PET-OMat-S (machine-learned potential) run on BaMoP2O8 (space group C2/m), +2% biaxial strain in the (001) plane finished: atomic volume = 15.3 Å³ per atom [experimental value: unstrained BaMoP2O8 (C2/m): volume 14.06 Å³/atom (diffraction)]
optB88-vdW run on scheelite-type NaO4I (space group I41/a), biaxially strained by +1.5% in the (001) plane finished: atomic volume = 14.8 Å³ per atom [experimental value: unstrained NaO4I (I41/a): volume 14.18 Å³/atom (diffraction)]
PET-OMAD-S+D3(BJ) (machine-learned potential) run on elpasolite Cs2NaYF6 (space group Fm-3m) finished: atomic volume = 17.6 Å³ per atom
MACE-MPA-0 (machine-learned potential) run on Hf2TiVO8 (space group P-42m) finished: atomic volume = 10.6 Å³ per atom
PET-OMAD-S (machine-learned potential) run on wurtzite indium nitride finished: atomic volume = 15.5 Å³ per atom [experimental value: volume 15.39 Å³/atom (diffraction)]
DFT-r2SCAN run on TiMo2NbSi4 (space group Pmm2) finished: atomic volume = 14.9 Å³ per atom
DFT-r2SCAN run on LaSnPb2 (space group P4/mmm) finished: atomic volume = 29.4 Å³ per atom
MACE-MPA-0 (machine-learned potential) run on ordered Mg0.125Zn0.875S (space group P3m1), biaxially strained by +2% in the (0001) plane finished: atomic volume = 21.2 Å³ per atom
DFT-r2SCAN run on Ga6SbBi5 (space group Pmm2), +2.4% uniaxial strain along [100] finished: atomic volume = 31.9 Å³ per atom
DFT-PBE run on La3Ru6Fe2C6 (space group Fmmm) finished: atomic volume = 12.8 Å³ per atom
PET-MAD-S 1.6 (machine-learned potential) run on Ca3La3Sn2 (space group Pmmm) finished: atomic volume = 31.8 Å³ per atom
CHGNet 0.3.0 (machine-learned potential) run on ordered PtGe0.25Si0.75 (space group Pm), under uniaxial strain of +1.6% in the [010] direction finished: atomic volume = 16.3 Å³ per atom